Relaxed structures from a DFT study of Mo on Cd's site in CdS (P63mc)

They can include metastable forms and reference structures, such as a clean host or a free molecule. Learned potentials proposed many of the starting structures, and made any amorphous part.

A periodic cell (Cd23MoS24, charge +1, net moment 3 μB), relaxed in DD-RSH-CAM with forces of up to 0.10 eV/Å left:
48
Lattice="8.2872 0 -6.7361 -4.1436 7.1769 -6.7361 4.1436 7.1769 6.7361" pbc="T T T"
S 4.11 4.787 -7.569
S 2.08 8.379 -7.618
S 6.173 8.408 -7.627
Cd 0.007 9.55 -6.761
Cd 6.239 13.15 -6.757
Cd 4.161 2.418 -6.711
Cd 2.048 5.991 -6.729
Cd 6.115 6.049 -6.732
Cd 8.268 9.537 -6.734
Cd 4.127 9.599 -6.727
S 8.3 2.424 -4.445
S 4.142 2.399 -4.177
S -2.073 5.97 -4.169
S 2.053 5.983 -4.183
S 6.197 6.003 -4.207
S -0.001 9.574 -4.233
S 4.143 9.575 -4.197
S 8.303 9.555 -4.188
S 6.228 13.167 -4.226
Cd 6.227 1.197 -3.418
Cd 4.138 4.804 -3.371
Cd 8.27 4.809 -3.411
Cd -2.067 8.381 -3.426
Cd 2.068 8.381 -3.371
Cd 6.216 8.387 -3.356
Cd 8.276 11.949 -3.369
Cd 0.021 11.955 -3.373
Cd 4.158 11.97 -3.375
Cd 0.001 4.787 -3.345
S 8.298 4.809 -0.877
S 2.006 1.102 -0.783
S 4.105 4.765 -0.83
S 2.06 8.347 -0.829
S 6.262 8.362 -0.816
S 10.525 8.473 -0.763
S -0.003 11.927 -0.837
S 4.155 11.927 -0.837
S -0.099 4.737 -0.733
Mo 0.084 2.421 -0.094
Cd 2.064 5.978 0.033
Cd 6.202 5.961 -0.013
Cd 4.156 9.537 -0.015
Cd 2.078 13.032 0.044
S 6.225 5.973 2.524
S 2.082 5.989 2.567
S 4.166 9.581 2.552
Cd 6.222 8.351 3.35
Cd 2.097 8.389 3.362
